Relaxed structures from a DFT study of Ta on As's site in As2Se3 (P21/c)

They can include metastable forms and reference structures, such as a clean host or a free molecule. Learned potentials proposed many of the starting structures, and made any amorphous part.

A periodic cell (As23Se36Ta, charge -4), relaxed in r2SCAN+rVV10:
60
Lattice="0 9.9959 0 0.1042 0 12.0943 12.9675 0 0.0064" pbc="T T T"
As 3.681 6.685 0.121
As 7.98 6.803 0.115
As 12.379 6.723 0.202
Se 4.312 8.729 1.237
Se 0.156 8.776 1.185
Se 8.632 8.861 1.207
Se 1.657 1.873 1.258
Se 6.312 1.924 1.441
Se 10.652 2.108 1.53
Se 2.153 5.708 1.748
Se 6.522 5.822 1.918
Se 10.804 6.012 1.947
As 1.669 7.862 2.871
As 5.891 7.928 2.89
As 10.267 8.191 2.864
As 0.503 2.981 3.084
As 4.858 2.894 3.209
As 9.152 3.116 3.205
Se 4.53 0.734 4.323
Se 8.671 0.972 4.262
Se 0.766 0.317 4.509
Se 2.205 3.59 4.59
Se 0.272 6.815 4.568
Se 4.512 6.913 4.62
Se 6.441 3.787 4.808
Se 9.013 7.435 4.794
Se 10.489 4.039 4.941
As 2.516 1.33 5.675
As 7.046 1.706 5.893
As 11.317 2.028 6.115
As 1.763 8.058 6.09
As 5.87 8.186 6.231
As 10.811 8.551 6.22
Se 2.297 5.852 7.317
Se 10.942 6.39 7.267
Se 6.562 6.155 7.366
Se 8.384 3.188 7.582
Se 12.714 3.162 7.615
Se 4.643 3.036 7.672
Se 0.343 8.96 7.848
Se 4.269 8.951 7.849
Se 9.78 9.758 8.152
Ta 10.689 2.115 8.749
As 3.784 6.74 8.915
As 8.104 6.975 8.938
As 12.595 6.887 8.953
As 2.996 2.001 9.069
As 6.723 2.277 9.163
Se 2.167 4.004 10.183
Se 10.645 4.224 10.237
Se 12.461 1.15 10.515
Se 6.492 4.266 10.502
Se 2.391 7.881 10.606
Se 6.717 8.006 10.648
Se 11.173 7.956 10.643
Se 8.85 1.349 10.653
Se 4.409 1.133 10.86
As 0.443 3.046 11.686
As 9.279 3.289 12.006
As 4.925 3.158 12.057

A periodic cell (As23Se36Ta, charge +2), relaxed in HSE06:
60
Lattice="0 9.9959 0 0.1042 0 12.0943 12.9675 0 0.0064" pbc="T T T"
As 3.778 6.79 0.145
As 8.137 6.779 0.156
As 12.494 6.826 0.157
Se 4.442 8.81 1.208
Se 8.788 8.805 1.199
Se 0.121 8.874 1.179
Se 1.845 2.095 1.424
Se 6.286 2.064 1.467
Se 10.549 2.059 1.528
Se 6.599 5.936 1.831
Se 2.232 5.981 1.832
Se 10.968 5.955 1.842
As 6.002 8.015 2.857
As 10.374 8.039 2.85
As 1.673 8.074 2.851
As 0.543 3.071 3.227
As 9.07 3.114 3.19
As 4.969 3.088 3.256
Se 8.484 0.933 4.051
Se 12.914 0.937 4.156
Se 4.517 0.965 4.318
Se 0.304 7.031 4.563
Se 4.643 6.99 4.583
Se 9.005 7.005 4.572
Se 2.214 3.774 4.819
Se 6.541 3.828 4.928
Se 10.629 3.754 4.886
As 11.178 1.584 5.686
As 7.062 1.663 5.815
As 2.824 1.748 5.903
As 1.7 8.201 6.18
As 6.036 8.176 6.186
As 10.415 8.156 6.185
Se 2.346 6.171 7.239
Se 11.044 6.144 7.275
Se 6.726 6.181 7.279
Se 12.406 2.652 7.509
Se 4.145 2.917 7.583
Se 8.651 2.876 7.612
Se 0.194 9.048 7.883
Se 4.525 9.028 7.878
Se 8.864 9.055 7.851
As 3.898 6.953 8.903
As 8.28 6.99 8.927
As 12.612 6.969 8.921
As 7.068 1.943 9.206
As 2.775 1.881 9.289
Ta 10.831 2.342 9.367
Se 2.074 3.973 10.239
Se 6.601 4.018 10.254
Se 10.656 4.412 10.489
Se 2.524 7.989 10.612
Se 6.87 7.975 10.634
Se 11.199 7.977 10.619
Se 8.933 1.128 10.682
Se 12.52 1.293 10.816
Se 4.399 1.185 10.922
As 0.537 3.236 11.938
As 5.001 3.253 11.94
As 9.188 3.11 12.071

A periodic cell (As23Se36Ta, charge +1, net moment 1 μB), relaxed in HSE06:
60
Lattice="0 9.9959 0 0.1042 0 12.0943 12.9675 0 0.0064" pbc="T T T"
As 3.786 6.77 0.155
As 8.136 6.79 0.162
As 12.482 6.807 0.163
Se 4.446 8.804 1.198
Se 8.78 8.829 1.19
Se 0.141 8.861 1.168
Se 1.902 2.091 1.45
Se 6.246 2.02 1.489
Se 10.576 2.026 1.54
Se 6.607 5.944 1.842
Se 2.25 5.973 1.852
Se 10.954 5.978 1.858
As 10.365 8.072 2.845
As 6.004 8.027 2.859
As 1.677 8.077 2.851
As 4.888 3.04 3.241
As 0.573 3.078 3.21
As 9.091 3.074 3.177
Se 8.487 0.929 4.089
Se 12.928 0.948 4.137
Se 4.365 0.932 4.266
Se 0.3 7.046 4.566
Se 4.635 7.005 4.58
Se 9.002 7.027 4.566
Se 2.193 3.793 4.848
Se 6.462 3.809 4.897
Se 10.635 3.754 4.878
As 11.229 1.613 5.718
As 2.77 1.749 5.909
As 7.08 1.711 5.854
As 1.695 8.206 6.194
As 6.024 8.19 6.189
As 10.408 8.161 6.192
Se 2.344 6.169 7.24
Se 11.027 6.139 7.278
Se 6.714 6.18 7.259
Se 12.544 2.599 7.495
Se 8.543 2.925 7.542
Se 4.148 2.904 7.56
Se 8.843 9.055 7.841
Se 0.188 9.026 7.905
Se 4.519 9.023 7.894
As 3.902 6.937 8.905
As 12.601 6.942 8.929
As 8.262 6.987 8.916
As 7.059 1.933 9.171
As 2.748 1.952 9.289
Ta 10.936 2.327 9.369
Se 6.597 3.982 10.269
Se 2.177 4.065 10.262
Se 10.54 4.413 10.494
Se 9.01 1.103 10.573
Se 2.527 7.964 10.619
Se 6.854 7.962 10.631
Se 11.211 7.984 10.626
Se 4.339 1.175 10.922
Se 12.596 1.376 10.903
As 9.217 3.039 12.035
As 4.993 3.218 11.95
As 0.642 3.306 11.954

A periodic cell (As23Se36Ta), relaxed in HSE06 with forces of up to 0.12 eV/Å left:
60
Lattice="0 9.9959 0 0.1042 0 12.0943 12.9675 0 0.0064" pbc="T T T"
As 3.795 6.766 0.158
As 8.131 6.781 0.156
As 12.486 6.818 0.166
Se 4.451 8.809 1.191
Se 8.763 8.836 1.168
Se 0.157 8.872 1.171
Se 6.238 1.995 1.501
Se 1.956 2.101 1.491
Se 10.581 1.915 1.602
Se 6.605 5.949 1.844
Se 2.256 5.989 1.861
Se 10.964 5.996 1.863
As 10.347 8.097 2.832
As 6.005 8.036 2.859
As 1.681 8.094 2.862
As 4.848 2.998 3.232
As 9.087 2.994 3.178
As 0.548 3.063 3.188
Se 8.477 0.883 4.135
Se 12.915 0.94 4.142
Se 4.26 0.909 4.26
Se 4.63 7.012 4.576
Se 9.001 7.035 4.557
Se 0.293 7.072 4.573
Se 10.623 3.73 4.875
Se 2.13 3.813 4.853
Se 6.418 3.772 4.888
As 11.241 1.615 5.765
As 7.026 1.697 5.895
As 2.679 1.773 5.907
As 1.688 8.224 6.207
As 6.02 8.184 6.196
As 10.388 8.175 6.194
Se 2.33 6.177 7.243
Se 6.702 6.158 7.249
Se 11.017 6.15 7.272
Se 12.595 2.658 7.471
Se 8.507 2.814 7.533
Se 4.072 2.937 7.519
Se 8.818 9.045 7.845
Se 0.179 9.04 7.914
Se 4.528 9.021 7.908
As 3.901 6.924 8.904
As 12.585 6.948 8.932
As 8.244 6.971 8.908
As 6.924 1.854 9.045
As 2.7 2.034 9.288
Ta 11.077 2.427 9.443
Se 6.624 3.899 10.25
Se 2.241 4.158 10.287
Se 9.185 1.152 10.426
Se 10.634 4.488 10.499
Se 2.534 7.961 10.62
Se 6.851 7.958 10.629
Se 11.225 8.017 10.636
Se 4.282 1.195 10.909
Se 12.684 1.398 10.967
As 5.028 3.214 11.932
As 9.328 2.943 12.009
As 0.723 3.331 11.981

A periodic cell (As23Se36Ta, charge -1, net moment 1 μB), relaxed in HSE06 with forces of up to 0.11 eV/Å left:
60
Lattice="0 9.9959 0 0.1042 0 12.0943 12.9675 0 0.0064" pbc="T T T"
As 3.726 6.706 0.143
As 8.147 6.743 0.136
As 12.388 6.957 0.131
Se 4.436 8.724 1.186
Se 8.645 8.817 1.189
Se 0.076 8.984 1.215
Se 6.198 1.938 1.532
Se 1.917 2.01 1.502
Se 10.677 1.992 1.546
Se 6.617 5.854 1.81
Se 2.124 5.963 1.799
Se 10.876 6.053 1.806
As 5.996 7.928 2.838
As 1.605 8.074 2.829
As 10.264 8.123 2.84
As 4.769 2.941 3.21
As 9.165 2.949 3.168
As 0.537 3.025 3.206
Se 8.592 0.81 4.11
Se 4.077 0.863 4.19
Se 12.918 0.96 4.288
Se 0.205 7.076 4.531
Se 4.62 6.901 4.553
Se 8.949 7.04 4.567
Se 2.137 3.824 4.834
Se 10.672 3.768 4.849
Se 6.38 3.571 4.91
As 6.989 1.46 5.749
As 11.289 1.739 5.929
As 2.634 1.774 5.914
As 6.007 8.086 6.163
As 1.599 8.261 6.154
As 10.325 8.273 6.165
Se 6.706 6.08 7.247
Se 2.176 6.197 7.234
Se 10.995 6.252 7.228
Se 4.145 2.838 7.517
Se 12.485 2.972 7.607
Se 0.106 9.236 7.74
Se 4.483 8.947 7.842
Se 8.74 9.04 7.839
Se 8.994 3.185 7.992
As 3.811 6.876 8.85
As 8.254 6.934 8.89
As 12.528 7.082 8.891
As 7.284 2.018 9.208
As 2.798 1.869 9.268
Ta 10.881 2.711 9.647
Se 2.232 3.944 10.293
Se 11.568 4.881 10.342
Se 6.622 3.985 10.387
Se 2.511 7.93 10.602
Se 6.824 7.878 10.605
Se 11.144 8.173 10.592
Se 8.99 1.051 10.694
Se 4.459 1.101 10.842
Se 12.615 1.298 10.86
As 9.489 3.055 11.932
As 4.989 3.126 11.965
As 0.608 3.198 11.952

A periodic cell (As23Se36Ta, charge -2), relaxed in HSE06 with forces of up to 0.12 eV/Å left:
60
Lattice="0 9.9959 0 0.1042 0 12.0943 12.9675 0 0.0064" pbc="T T T"
As 3.73 6.651 0.187
As 7.981 6.723 0.173
As 12.419 6.676 0.23
Se 1.7 1.916 1.134
Se 0.152 8.746 1.154
Se 4.348 8.718 1.215
Se 8.664 8.794 1.18
Se 6.284 2.002 1.41
Se 10.526 2.163 1.469
Se 2.186 5.823 1.824
Se 6.525 5.867 1.977
Se 10.864 6.025 1.991
As 10.324 8.216 2.835
As 1.689 8.015 2.86
As 5.919 7.988 2.889
As 0.523 2.529 3.168
As 4.918 2.917 3.211
As 9.108 3.169 3.211
Se 0.547 0.419 4.173
Se 8.641 1.028 4.229
Se 4.542 0.804 4.311
Se 0.328 6.951 4.584
Se 4.557 7.014 4.635
Se 2.187 3.566 4.659
Se 9.073 7.512 4.784
Se 6.436 3.814 4.858
Se 10.496 4 4.944
As 2.735 1.556 5.788
As 7.128 1.773 5.921
As 11.268 1.963 6.068
As 1.775 8.07 6.193
As 10.812 8.58 6.226
As 5.949 8.179 6.258
Se 2.432 6.017 7.212
Se 10.92 6.432 7.256
Se 6.579 6.147 7.367
Se 4.104 2.878 7.479
Se 12.7 3.049 7.568
Se 8.452 3.205 7.575
Se 0.362 8.928 7.965
Se 4.428 8.961 7.966
Se 9.767 9.737 8.167
Ta 10.702 2.071 8.699
As 3.912 6.824 8.944
As 8.124 6.898 8.964
As 12.543 6.869 8.964
As 2.765 1.841 9.183
As 6.971 2.203 9.26
Se 2.012 3.889 10.154
Se 10.636 4.183 10.185
Se 6.455 4.235 10.381
Se 12.364 1.115 10.548
Se 2.468 7.832 10.633
Se 8.803 1.368 10.676
Se 6.734 7.894 10.686
Se 11.179 7.87 10.685
Se 4.39 1.152 10.837
As 0.305 3.034 11.666
As 4.899 3.183 11.986
As 9.242 3.383 11.968

A periodic cell (As23Se36Ta, charge -3, net moment 1 μB), relaxed in HSE06:
60
Lattice="0 9.9959 0 0.1042 0 12.0943 12.9675 0 0.0064" pbc="T T T"
As 3.729 6.65 0.177
As 7.964 6.727 0.151
As 12.411 6.699 0.203
Se 1.716 1.953 1.164
Se 4.351 8.717 1.211
Se 0.146 8.76 1.153
Se 8.647 8.805 1.157
Se 6.284 1.989 1.43
Se 10.545 2.189 1.464
Se 2.182 5.83 1.813
Se 6.53 5.869 1.974
Se 10.863 6.03 1.962
As 10.297 8.212 2.814
As 1.685 8.027 2.858
As 5.921 7.989 2.886
As 0.501 2.542 3.177
As 4.904 2.879 3.235
As 9.161 3.195 3.234
Se 0.534 0.415 4.155
Se 8.672 1.043 4.225
Se 4.486 0.77 4.308
Se 0.338 6.953 4.578
Se 4.558 7.005 4.627
Se 2.173 3.563 4.664
Se 9.047 7.492 4.748
Se 6.415 3.785 4.883
Se 10.557 4.027 4.954
As 2.676 1.55 5.799
As 7.179 1.77 5.943
As 11.292 1.985 6.139
As 1.777 8.081 6.191
As 10.756 8.598 6.2
As 5.961 8.148 6.263
Se 2.425 6.017 7.206
Se 10.917 6.436 7.233
Se 6.547 6.104 7.372
Se 4.073 2.847 7.484
Se 12.874 2.935 7.57
Se 8.473 3.168 7.605
Se 0.363 8.934 7.953
Se 4.44 8.957 7.961
Se 9.762 9.722 8.14
Ta 10.726 2.044 8.733
As 3.905 6.822 8.936
As 8.094 6.904 8.944
As 12.533 6.872 8.939
As 2.707 1.855 9.193
As 6.963 2.175 9.271
Se 10.632 4.216 10.128
Se 2.044 3.923 10.178
Se 6.427 4.2 10.392
Se 12.413 1.155 10.617
Se 2.466 7.836 10.628
Se 8.82 1.388 10.675
Se 6.714 7.904 10.67
Se 11.183 7.905 10.66
Se 4.35 1.146 10.853
As 0.322 3.086 11.696
As 9.275 3.412 11.943
As 4.877 3.16 12.006

A periodic cell (As23Se36Ta, net moment 2 μB), relaxed in HSE06 with forces of up to 0.12 eV/Å left:
60
Lattice="0 9.9959 0 0.1042 0 12.0943 12.9675 0 0.0064" pbc="T T T"
As 3.777 6.764 0.15
As 8.15 6.785 0.13
As 12.44 6.814 0.136
Se 4.443 8.794 1.196
Se 8.756 8.835 1.169
Se 0.129 8.853 1.17
Se 6.246 2.013 1.514
Se 1.911 2.093 1.503
Se 10.664 1.905 1.595
Se 6.617 5.939 1.815
Se 2.236 5.959 1.839
Se 10.92 5.987 1.835
As 6.013 8.015 2.847
As 1.658 8.057 2.848
As 10.335 8.082 2.83
As 9.156 2.987 3.144
As 4.86 3.014 3.239
As 0.546 3.05 3.248
Se 8.504 0.893 4.146
Se 12.935 0.93 4.22
Se 4.286 0.926 4.274
Se 8.972 7.027 4.539
Se 0.278 7.035 4.561
Se 4.642 6.996 4.571
Se 10.637 3.725 4.891
Se 2.161 3.802 4.876
Se 6.44 3.788 4.884
As 11.245 1.622 5.82
As 7.07 1.719 5.88
As 2.726 1.763 5.943
As 10.376 8.204 6.141
As 1.654 8.209 6.197
As 6.024 8.189 6.181
Se 2.313 6.172 7.246
Se 6.725 6.18 7.246
Se 10.937 6.174 7.259
Se 8.498 2.933 7.533
Se 12.543 2.669 7.555
Se 4.128 2.921 7.574
Se 8.831 9.085 7.805
Se 0.136 9.038 7.876
Se 4.51 9.023 7.879
As 3.888 6.937 8.89
As 12.506 6.936 8.917
As 8.281 7.008 8.891
As 7.037 1.936 9.166
As 2.734 1.968 9.309
Ta 10.984 2.34 9.511
Se 6.613 3.98 10.3
Se 2.182 4.076 10.298
Se 10.776 4.624 10.25
Se 8.998 1.064 10.523
Se 2.522 7.959 10.612
Se 6.852 7.958 10.61
Se 11.189 8.057 10.626
Se 4.333 1.182 10.93
Se 12.697 1.326 10.95
As 9.523 2.994 11.924
As 5.014 3.213 11.967
As 0.644 3.295 11.992

A periodic cell (As23Se36Ta), relaxed in HSE06:
60
Lattice="0 9.9959 0 0.1042 0 12.0943 12.9675 0 0.0064" pbc="T T T"
As 3.786 6.773 0.112
As 8.149 6.767 0.089
As 12.434 6.848 0.059
Se 8.743 8.82 1.13
Se 0.127 8.87 1.123
Se 4.464 8.794 1.17
Se 1.892 2.087 1.548
Se 6.22 2.011 1.561
Se 10.674 1.661 1.729
Se 10.915 5.969 1.737
Se 6.622 5.918 1.78
Se 2.233 5.958 1.785
As 6.028 7.996 2.815
As 1.66 8.055 2.794
As 10.333 8.053 2.77
As 9.17 2.861 3.185
As 0.499 2.998 3.305
As 4.878 3.024 3.301
Se 8.452 0.811 4.245
Se 4.286 0.939 4.33
Se 12.967 0.869 4.293
Se 0.292 7.026 4.512
Se 4.652 6.979 4.538
Se 8.978 7.003 4.487
Se 10.627 3.663 4.925
Se 2.097 3.801 4.918
Se 6.498 3.777 4.923
As 11.24 1.564 5.865
As 7.073 1.708 5.965
As 2.73 1.785 5.999
As 1.702 8.191 6.131
As 6.023 8.193 6.141
As 10.358 8.257 6.053
Se 2.332 6.163 7.22
Se 6.732 6.196 7.22
Se 10.953 6.245 7.17
Se 4.118 2.989 7.615
Se 8.534 2.957 7.626
Se 12.516 2.454 7.667
Se 4.509 9.031 7.838
Se 0.185 9.067 7.786
Se 8.837 9.117 7.756
As 8.287 7.044 8.85
As 12.53 6.99 8.833
As 3.903 6.948 8.859
As 2.717 2.012 9.346
As 7.002 2.006 9.258
Ta 10.839 2.462 9.611
Se 10.738 4.746 9.95
Se 6.589 4.042 10.385
Se 2.179 4.105 10.381
Se 11.213 8.114 10.548
Se 8.878 1.099 10.623
Se 2.537 7.979 10.576
Se 6.852 7.968 10.575
Se 12.796 1.438 10.847
Se 4.324 1.205 10.96
As 4.982 3.226 12.029
As 9.707 2.873 12.052
As 0.611 3.317 12.071

A periodic cell (As23Se36Ta, charge +2), relaxed in HSE06:
60
Lattice="0 9.9959 0 0.1042 0 12.0943 12.9675 0 0.0064" pbc="T T T"
As 4.115 6.773 0.297
As 8.46 6.788 0.32
As 12.851 6.6 0.363
Se 0.486 8.772 1.144
Se 4.75 8.885 1.209
Se 9.167 8.875 1.214
Se 1.507 2.339 1.304
Se 5.948 2.325 1.421
Se 10.204 2.276 1.413
Se 6.916 6.077 2.02
Se 11.249 6.005 2.07
Se 2.645 6.059 2.072
As 1.992 8.193 2.934
As 6.319 8.212 2.912
As 10.769 8.195 2.89
As 0.15 3.187 3.147
As 8.78 3.281 3.138
As 4.584 3.266 3.231
Se 12.581 0.972 3.877
Se 8.096 1.092 3.87
Se 4.052 1.077 4.051
Se 0.599 7.152 4.653
Se 4.962 7.214 4.67
Se 9.396 7.319 4.705
Se 1.764 3.816 4.835
Se 10.36 3.723 4.902
Se 6.162 3.923 4.946
As 10.795 1.438 5.409
As 2.441 1.711 5.733
As 6.752 1.746 5.744
As 2.04 8.183 6.34
As 10.959 8.259 6.31
As 6.305 8.379 6.323
Se 2.757 6.089 7.235
Se 11.295 6.128 7.293
Se 7.257 6.405 7.28
Se 12.012 1.954 7.45
Se 3.806 2.747 7.48
Se 8.248 2.797 7.509
Se 9.369 9.311 8
Se 0.553 8.815 8.128
Se 4.769 9.008 8.068
As 12.944 6.661 8.985
As 4.248 6.851 8.972
As 8.702 7.165 9.05
As 6.647 1.914 9.139
As 2.497 1.671 9.203
Ta 10.423 1.616 9.287
Se 1.603 3.765 9.963
Se 10.329 3.962 10.008
Se 6.216 4.045 10.081
Se 11.557 7.588 10.737
Se 2.794 7.787 10.683
Se 7.166 7.918 10.737
Se 12.17 0.989 10.846
Se 8.315 1.122 10.84
Se 4.111 1.189 10.925
As 13.058 3.143 11.718
As 4.639 3.346 11.808
As 8.874 3.271 11.844

A periodic cell (As23Se36Ta), relaxed in HSE06 with forces of up to 0.13 eV/Å left:
60
Lattice="0 9.9959 0 0.1042 0 12.0943 12.9675 0 0.0064" pbc="T T T"
As 12.825 6.585 0.31
As 4.158 6.77 0.266
As 8.418 6.793 0.263
Se 0.482 8.744 1.127
Se 4.761 8.885 1.191
Se 9.137 8.878 1.185
Se 1.512 2.205 1.267
Se 5.945 2.269 1.435
Se 10.233 2.262 1.439
Se 2.683 6.018 2.021
Se 11.225 6.013 2.027
Se 6.912 6.062 2.013
As 2.016 8.153 2.884
As 6.348 8.209 2.886
As 10.723 8.197 2.867
As 0.196 3.106 3.1
As 4.588 3.202 3.246
As 8.835 3.237 3.166
Se 12.668 0.943 3.946
Se 8.173 1.063 3.97
Se 4.059 1.033 4.11
Se 0.641 7.126 4.611
Se 4.996 7.252 4.669
Se 9.35 7.35 4.682
Se 1.805 3.806 4.788
Se 10.403 3.742 4.899
Se 6.153 3.905 4.958
As 10.989 1.532 5.622
As 2.424 1.72 5.755
As 6.818 1.762 5.808
As 2.044 8.18 6.306
As 10.957 8.289 6.261
As 6.368 8.362 6.335
Se 2.788 6.096 7.208
Se 11.227 6.15 7.264
Se 7.193 6.329 7.315
Se 12.095 2.462 7.511
Se 3.798 2.758 7.49
Se 8.293 2.849 7.569
Se 4.799 9.018 8.04
Se 9.612 9.402 8.029
Se 0.53 8.819 8.067
As 12.894 6.661 8.935
As 4.283 6.861 8.944
Ta 10.407 1.476 9.141
As 8.663 6.98 9.07
As 2.452 1.691 9.189
As 6.738 1.944 9.222
Se 1.578 3.755 10.009
Se 10.407 3.891 10.029
Se 6.195 4.061 10.163
Se 11.521 7.583 10.701
Se 2.821 7.773 10.659
Se 7.16 7.931 10.697
Se 12.182 0.865 10.823
Se 4.065 1.177 10.911
Se 8.398 1.27 10.901
As 12.984 3.01 11.686
As 4.615 3.303 11.852
As 8.968 3.436 11.902

A periodic cell (As23Se36Ta), relaxed in HSE06 with forces of up to 0.20 eV/Å left:
60
Lattice="0 9.9959 0 0.1042 0 12.0943 12.9675 0 0.0064" pbc="T T T"
As 12.816 6.584 0.313
As 4.158 6.766 0.258
As 8.421 6.793 0.276
Se 0.487 8.74 1.129
Se 4.755 8.88 1.194
Se 9.136 8.88 1.191
Se 1.524 2.195 1.272
Se 5.949 2.264 1.433
Se 10.23 2.26 1.437
Se 2.683 6.01 2.011
Se 11.218 6.003 2.032
Se 6.906 6.061 2.016
As 2.021 8.142 2.888
As 6.341 8.206 2.892
As 10.723 8.192 2.876
As 0.209 3.11 3.093
As 4.589 3.195 3.244
As 8.832 3.233 3.163
Se 12.675 0.947 3.94
Se 8.17 1.06 3.978
Se 4.066 1.025 4.112
Se 0.639 7.113 4.606
Se 4.993 7.243 4.67
Se 9.348 7.36 4.695
Se 1.808 3.804 4.796
Se 10.408 3.748 4.889
Se 6.153 3.903 4.959
As 10.99 1.535 5.602
As 2.427 1.712 5.755
As 6.824 1.764 5.82
As 2.04 8.169 6.303
As 10.951 8.322 6.277
As 6.367 8.363 6.33
Se 2.78 6.084 7.21
Se 11.231 6.159 7.249
Se 7.173 6.314 7.299
Se 12.128 2.44 7.492
Se 3.797 2.754 7.49
Se 8.298 2.878 7.574
Se 4.794 9.014 8.036
Se 9.531 9.433 8.02
Se 0.535 8.826 8.069
As 12.886 6.666 8.933
As 4.273 6.857 8.943
Ta 10.458 1.52 9.141
As 8.63 6.924 9.075
As 2.449 1.696 9.195
As 6.741 1.953 9.215
Se 1.599 3.769 10.011
Se 10.423 3.929 10.055
Se 6.187 4.062 10.161
Se 11.518 7.586 10.701
Se 2.815 7.775 10.658
Se 7.151 7.907 10.704
Se 12.2 0.884 10.83
Se 4.066 1.169 10.911
Se 8.413 1.266 10.882
As 13.002 3.024 11.689
As 4.613 3.297 11.853
As 8.966 3.435 11.894

A periodic cell (As23Se36Ta, charge -4), relaxed in HSE06:
60
Lattice="0 9.9959 0 0.1042 0 12.0943 12.9675 0 0.0064" pbc="T T T"
As 3.675 6.66 0.136
As 7.958 6.753 0.141
As 12.394 6.728 0.237
Se 1.613 1.91 1.229
Se 4.302 8.699 1.233
Se 0.184 8.761 1.206
Se 8.597 8.812 1.2
Se 6.316 1.937 1.44
Se 10.627 2.148 1.518
Se 2.139 5.724 1.755
Se 6.508 5.833 1.931
Se 10.81 6.062 1.968
As 10.268 8.234 2.843
As 1.68 7.855 2.886
As 5.868 7.928 2.887
As 0.463 2.971 3.068
As 4.877 2.85 3.2
As 9.145 3.133 3.197
Se 4.519 0.723 4.275
Se 8.696 1.013 4.252
Se 2.178 3.556 4.546
Se 0.806 0.269 4.557
Se 0.284 6.828 4.582
Se 4.512 6.925 4.617
Se 6.433 3.766 4.807
Se 9.069 7.52 4.809
Se 10.456 4.032 4.958
As 2.548 1.346 5.644
As 7.083 1.735 5.892
As 11.299 2.037 6.098
As 1.77 8.056 6.096
As 5.858 8.146 6.248
As 10.874 8.597 6.227
Se 2.283 5.867 7.313
Se 10.951 6.453 7.273
Se 6.5 6.131 7.373
Se 8.353 3.174 7.565
Se 12.672 3.166 7.607
Se 4.657 3.007 7.694
Se 4.251 8.927 7.848
Se 0.367 8.948 7.865
Se 9.827 9.763 8.156
Ta 10.678 2.118 8.74
As 3.777 6.747 8.906
As 8.053 6.976 8.915
As 12.611 6.901 8.956
As 3.027 1.973 9.105
As 6.697 2.291 9.159
Se 2.194 3.963 10.167
Se 10.625 4.222 10.221
Se 12.468 1.183 10.507
Se 6.501 4.263 10.496
Se 8.866 1.364 10.632
Se 2.403 7.847 10.618
Se 6.697 7.933 10.676
Se 11.218 7.939 10.666
Se 4.433 1.144 10.891
As 0.439 3.069 11.652
As 9.28 3.288 11.981
As 4.949 3.166 12.055

A periodic cell (As23Se36Ta, charge +2), relaxed in DD-RSH-CAM:
60
Lattice="0 9.9959 0 0.1042 0 12.0943 12.9675 0 0.0064" pbc="T T T"
As 3.779 6.792 0.146
As 8.137 6.781 0.157
As 12.495 6.828 0.158
Se 4.441 8.812 1.209
Se 8.788 8.806 1.2
Se 0.12 8.876 1.181
Se 1.845 2.094 1.423
Se 6.284 2.063 1.467
Se 10.549 2.058 1.529
Se 6.599 5.938 1.832
Se 2.232 5.983 1.832
Se 10.969 5.956 1.842
As 6.001 8.016 2.858
As 10.373 8.039 2.851
As 1.672 8.075 2.852
As 0.544 3.07 3.226
As 9.071 3.114 3.191
As 4.968 3.089 3.256
Se 8.484 0.935 4.051
Se 12.915 0.938 4.154
Se 4.514 0.967 4.317
Se 0.306 7.029 4.563
Se 4.644 6.988 4.584
Se 9.006 7.003 4.573
Se 2.213 3.775 4.817
Se 6.541 3.829 4.925
Se 10.63 3.753 4.886
As 11.181 1.585 5.685
As 7.061 1.665 5.813
As 2.821 1.75 5.902
As 1.701 8.199 6.181
As 6.035 8.175 6.187
As 10.415 8.154 6.186
Se 2.346 6.17 7.24
Se 11.044 6.143 7.276
Se 6.726 6.18 7.279
Se 12.411 2.65 7.507
Se 4.143 2.917 7.581
Se 8.648 2.879 7.61
Se 0.195 9.046 7.884
Se 4.525 9.026 7.878
Se 8.863 9.052 7.851
As 3.897 6.953 8.904
As 8.278 6.988 8.927
As 12.612 6.968 8.922
As 7.069 1.944 9.205
As 2.775 1.882 9.288
Ta 10.83 2.343 9.365
Se 2.075 3.973 10.239
Se 6.6 4.017 10.254
Se 10.655 4.411 10.493
Se 2.525 7.99 10.612
Se 6.872 7.976 10.634
Se 11.201 7.977 10.62
Se 8.935 1.129 10.681
Se 12.52 1.293 10.817
Se 4.399 1.184 10.921
As 0.538 3.235 11.937
As 5 3.251 11.94
As 9.187 3.109 12.072

A periodic cell (As23Se36Ta, charge +1, net moment 1 μB), relaxed in DD-RSH-CAM:
60
Lattice="0 9.9959 0 0.1042 0 12.0943 12.9675 0 0.0064" pbc="T T T"
As 3.786 6.772 0.157
As 8.136 6.792 0.163
As 12.482 6.809 0.165
Se 4.445 8.805 1.199
Se 8.78 8.83 1.191
Se 0.14 8.863 1.169
Se 1.901 2.089 1.449
Se 6.244 2.018 1.489
Se 10.576 2.025 1.538
Se 6.607 5.946 1.843
Se 2.25 5.974 1.852
Se 10.955 5.98 1.859
As 10.365 8.073 2.846
As 6.003 8.028 2.86
As 1.676 8.077 2.851
As 4.887 3.042 3.24
As 0.574 3.077 3.209
As 9.093 3.074 3.175
Se 8.486 0.931 4.088
Se 12.927 0.948 4.135
Se 4.363 0.935 4.265
Se 0.302 7.045 4.567
Se 4.636 7.003 4.58
Se 9.004 7.026 4.566
Se 2.193 3.795 4.846
Se 6.46 3.81 4.894
Se 10.636 3.753 4.878
As 11.233 1.613 5.719
As 7.078 1.713 5.852
As 2.768 1.751 5.909
As 1.695 8.204 6.195
As 6.024 8.188 6.19
As 10.408 8.159 6.193
Se 2.344 6.168 7.242
Se 11.027 6.138 7.279
Se 6.714 6.179 7.26
Se 12.551 2.599 7.49
Se 8.539 2.93 7.538
Se 4.146 2.905 7.56
Se 8.842 9.052 7.841
Se 0.189 9.024 7.906
Se 4.52 9.021 7.894
As 3.901 6.937 8.906
As 12.6 6.942 8.93
As 8.261 6.985 8.917
As 7.064 1.934 9.171
As 2.749 1.951 9.289
Ta 10.937 2.324 9.364
Se 6.597 3.98 10.27
Se 2.175 4.063 10.261
Se 10.539 4.411 10.499
Se 9.007 1.105 10.576
Se 2.529 7.965 10.619
Se 6.856 7.963 10.632
Se 11.211 7.985 10.627
Se 4.34 1.173 10.921
Se 12.603 1.377 10.902
As 4.993 3.215 11.949
As 9.216 3.04 12.036
As 0.641 3.304 11.954
